When Ge3Sc2Se3Te3 in #12 is calculated with PBE, the calculated minimum vertical band gap is 0.586 eV.
We ran LDA on P-AuBr (ε_[100] = -4.5%, uniaxial) and found that its calculated minimum vertical band gap is 1.297 eV.
We ran GW (G0W0@PBE) on ZrPtGe in #216 and found that its calculated minimum vertical band gap is 2.175 eV.
When cubic diamond (C) ((111)-plane biaxial strain: +1%) is calculated with HSE06@PBE, the calculated minimum vertical band gap is 6.766 eV. When unstrained C (diamond, Fd-3m) is measured, the smallest direct gap is 7.3 eV (298 K).
We ran HSE06@PBE on ordered MoS1.25Te0.75 in #6 and found that its calculated minimum vertical band gap is 1.491 eV.
We ran GLLB-SC on NaN3 in C2/m (at 3 GPa) and found that its calculated minimum vertical band gap is 6.990 eV.
We ran GW (G0W0@PBE) on ordered In0.5Al0.5P in #115 ((001)-plane biaxial strain: -1.5%, cell clamped out of plane) (remark: doubtful: the step to a band edge, which was taken from another method's bands, may not hold here) and found that its calculated minimum vertical band gap is 2.384 eV. In the lab, In0.5Al0.5P (zincblende random alloy, F-43m) shows a smallest direct gap of 2.6 eV (film, low-temperature optical absorption).
When a sheet of Ti2W2MoS10 is calculated with GFN1-xTB (tight binding) (remark: doubtful: the gap is so narrow that the bands may be crossed or inverted), the calculated minimum vertical band gap is 0.110 eV.
When AgAlAs2P2 in #5 (at 0.5 GPa) is calculated with PBE, the calculated minimum vertical band gap is 1.190 eV.
We ran HSE06@PBE on SrC2N2O2 in #15 and found that its calculated minimum vertical band gap is 7.106 eV.
We ran HSE06@PBE on Rb2AgI3 in #164 (with the lattice vectors of K2AgI3) and found that its calculated minimum vertical band gap is 3.715 eV.
We ran RPBE on t-ZrO2 (ε_[001] = -1.2%, uniaxial) and found that its calculated minimum vertical band gap is 4.011 eV. In the lab, ZrO2 (tetragonal, P42/nmc) shows a smallest direct gap of 5.87 eV (film, nanostructure, 5 nm layers in Al2O3 nanolaminate, Al2O3 absorption subtracted, optical transmission and reflection).
We ran r²SCAN on TiSiC2 in #156 ((0001)-plane biaxial strain: +2%) and found that its calculated minimum vertical band gap is 1.505 eV.
We ran PBE on BaFe2HfO6 in #146 ((10-10)-plane biaxial strain: +1%) and found that its calculated minimum vertical band gap is 0.905 eV.
We ran r²SCAN on layered perovskite Li2La2Ti3O10 and found that its calculated minimum vertical band gap is 2.698 eV. When it is measured, the band gap is 3.64 eV (powder).
When LuYAl2O6 in #44 is calculated with PBEsol, the calculated minimum vertical band gap is 4.490 eV.